GGA-PBEsol run on RhRu (space group P-3m1) finished: ρ_calc = 12.61 g/cm³, mean nearest-neighbour distance = 2.612 Å, lattice parameter a = 2.692 Å, unit-cell edge length c = 8.558 Å, avg. NN distance at the Rh site (12 neighbors) = 2.685 Å
PW91 run on AuCd-type IrMo finished: mean density of states in a window of roughly ±0.2 eV centred on E_F = 0.673 states/eV per atom, average v_F = 5.773 10⁵ m/s
GGA-PBEsol run on hexagonal La2O3 (space group P-3m1), +0.5% uniaxial strain along [11-20] finished: computed E_gap = 3.77 eV; vs measured: unstrained La2O3 (P-3m1): band gap = 5.5 eV (optical edge)
DFT-LDA run on rutile SnO2 (space group P42/mnm) finished: volume = 11.9 Å^3/atom; vs measured: volume = 11.92 Å³/atom (diffraction)
GGA-PBEsol run on HfSiC2 (space group P3m1) finished: computed E_gap = 1.19 eV
GGA-PBEsol run on BiLiMg (space group F-43m) finished: bulk modulus = 37 GPa
DFT-LDA run on rock-salt HfN (space group Fm-3m), at 20 GPa finished: computed E_gap = 0.00 eV; vs measured: HfN (Fm-3m) at ambient pressure: band gap = 0 eV (a metal, no gap)
GGA-PBEsol run on NiSb (space group P6_3/mmc), on the lattice of NiAs finished: (ρλ)_avg over directions = 9.582 10⁻¹⁶ Ω m², bulk resistivity × MFP, basal plane = 9.213 10⁻¹⁶ Ω m², ρ_0λ along c = 10.42 10⁻¹⁶ Ω m²